How well do first-principles methods describe TmNiO3 (P21/c)?

Volume
- expt.: 10.44 Å³/atom (diffraction)
- calculated, r2SCAN+U: 10.26 Å³/atom